First-principles data

Compound  Symmetry  System  Method  Calculated minimum direct energy gap [eV]  experiment
Si2CO6  C2  -1.2% uniaxial strain along [010]  HSE06@PBE  8.690  -
K2Na2OI2  I4/mmm  +1.2% biaxial strain in the (001) plane  HSE06@PBE  2.982  -
MgCd2Zn3O6  C222, orthorhombic  ε_biax = -0.5% in the (010) plane  PBE  0.539  -
InGa2N3  P3m1  -  PBEsol  0.430  -
Ba2TiPbO6  Amm2, orthorhombic  -  HSE06  2.275  -
Ge3C5  P-43m  -  PBEsol  1.605  -
wurtzite InP  P6_3mc, hexagonal  -  PBEsol  0.658  InP (P63mc): band gap = 1.42 eV (nanostructure, 300 K, photoluminescence)
GaAlCO  P63mc  on the lattice of InAlCO  HSE06  1.278  -